tin diselenide (space group #166) by r²SCAN+D3(BJ) => calculated lowest direct bandgap 1.236 eV [measured: SnSe2 (P-3m1): smallest direct gap = 1.62 eV (optical measurement)]
1T-PtSe2 (space group P-3m1) by DFT-LDA (remark: without LO-TO splitting) => highest-frequency Γ mode without LO–TO splitting 221 cm⁻¹